Calculated properties

At the PBE+U level, CaV2P4O14 (P-1) shows a magnetic moment per atom of 0.19 μ_B/atom.
At the DFT-r2SCAN level, copper(I) sulfide (P43212) shows a cell volume per atom of 14.6 A^3/atom. Experimentally, it has a volume of 15.02 Å³/atom (diffraction).